DFT results

CsMg2Zn2P3 [Pmmm]
functional: DFT (r2SCAN)
ΔHf: -0.64 eV atom⁻¹

rhombohedral Ba2AsI [R-3m]
functional: DFT-PBE
computed direct gap Eg^dir: 1.28 eV

orthorhombic MoNiSi [Imma]
functional: DFT (r2SCAN)
ΔHf: -0.49 eV atom⁻¹

rhombohedral Sr(IO3)2 [R-3]
functional: HSE06+D3
V/N: 16.4 Å³ per atom
expt.: Sr(IO3)2 (P-1): volume 16.06 Å³/atom (296 K, diffraction)

orthorhombic KCrPO4 [Pmn21]
functional: r2SCAN+U
computed direct gap Eg^dir: 2.17 eV

zincblende MgSe
functional: hybrid DFT (HSE06)
computed direct gap Eg^dir: 3.62 eV
expt.: band gap 4.05 eV (zinc blende, 300 K)

hexagonal Ca2Be3SiAs2 [P63/mmc]
functional: hybrid DFT (HSE06)
computed direct gap Eg^dir: 1.31 eV

tetragonal MnCrAsO6 [P-421m]
functional: r2SCAN+U
V/N: 9.4 Å³ per atom

rhombohedral Ag2BiTaO6 [R-3]
functional: hybrid DFT (HSE06)
computed electronic band gap: 1.51 eV

Mg2Ru4SnSb [R-3m]
functional: DFT (r2SCAN)
magnetic moment: 0.00 Bohr magnetons per atom

CmHfTa3C5 [P63mc]
functional: DFT (r2SCAN)
V/N: 12.2 Å³ per atom

monoclinic Mn3PdB4 [Pm]
functional: DFT (r2SCAN)
mass density: 7.17 g cm⁻³
E_compound − E_competing phases: 130 meV per atom
cohesive energy per atom: 5.10 eV atom⁻¹
density of states at the Fermi energy: 0.41 per eV per atom